DFT results

Compound & Symmetry & Case & experiment & Theory & Remark & Result \\
\hline
GaBN$_2$ & R3m & - & - & MS2 & - & volume per atom 8.8 Å³ per atom \\
Na$_2$OsO$_4$ & P$\bar{6}$2m & -2.4% biaxial strain in the (0001) plane & - & PBE & doubtful: the gap is so narrow that the bands may be inverted & conduction-band effective mass 8.55 m_e \\
AgAu$_4$Pd & P$\bar{6}$m2 & - & - & WC & - & density of electronic states g(E) within roughly 0.2 eV on either side of the Fermi level 0.338 states/eV per atom \\
CoRh & C2/m & - & - & PBEsol & - & density of electronic states g(E) within roughly 0.2 eV on either side of the Fermi level 1.630 states/eV per atom; mean magnitude of the group velocity on the Fermi surface 2.585 10⁵ m/s; spin polarization P close to the Fermi level -5.83 %; largest atomic spin magnetic moment 1.761 μB \\
TiV$_2$NbSi$_8$ & Pmm2 & +1% biaxial strain in the (001) plane & - & r²SCAN & - & cell length a 3.498 angstrom; unit-cell edge length b 3.591 angstrom; length of lattice vector c 13.25 angstrom; mass per unit volume 4.663 g cm⁻³; nearest-neighbor distance averaged over all atoms 2.492 angstrom; minimum first-shell coordination distance d$_{min}$ of Si 2.391 angstrom \\
CdI2-type tin(IV) selenide & - & - & volume 25.64 Å³/atom (diffraction) & PBE+D3(BJ) & - & volume per atom 25.6 Å³ per atom \\
CrB-type HfAl & Cmcm & at 5 GPa & - & r²SCAN & - & volume per atom 18.0 Å³ per atom \\
Ba$_3$SrNb$_2$O$_9$ & P$\bar{3}$m1 & +1.5% biaxial strain in the (0001) plane & unstrained Ba3SrNb2O9 (P63/mmc): volume 16.33 Å³/atom (diffraction) & LDA & - & volume per atom 15.1 Å³ per atom \\
brookite (titania) & - & -3% uniaxial strain along [001], other dimensions held & unstrained TiO2 (brookite, Pbca): band gap 3.2 eV (approximate) & GFN1-xTB (tight binding) & - & calculated minimum vertical band gap 2.080 eV \\
Ba2SmCu3O7 & Pmmm & +1.2% biaxial strain in the (001) plane & - & PBEsol & - & longest Ba–X distance (X = first-shell neighbor) 2.956 angstrom; strain along the (001) plane normal -1.006 % \\
cubic perovskite barium plumbate & - & - & - & PBE & doubtful & density of electronic states g(E) within roughly 0.2 eV on either side of the Fermi level 0.154 states/eV per atom \\
Pb$_3$MgSnS$_5$ & I4mm & - & - & PET-OMAD-S (machine-learned potential) & - & lowest optical phonon frequency at Γ (imaginary shown as negative) -91.68 cm⁻¹ \\
SnSiGe2 & P2 & - & - & PBE & - & formation energy per atom 0.28 eV per atom \\
TlGaBi$_2$ & P4/mmm & - & - & PBEsol & doubtful: it includes the strain energy of another functional's geometry & formation energy per atom 0.08 eV per atom \\
PtPdGeSi & Pmc2$_1$ & +0.8% uniaxial strain along [001] & - & r²SCAN & - & density of electronic states g(E) within roughly 0.2 eV on either side of the Fermi level 0.233 states/eV per atom; strain energy 0.544 meV atom⁻¹; uniaxial tensile stress (negative in compression) 1.398 GPa \\
ferrous bromide (FeBr$_2$) & - & free-standing 2D crystal, +2% biaxial strain in its plane & - & LDA & - & magnetization M 1.33 Bohr magnetons per atom \\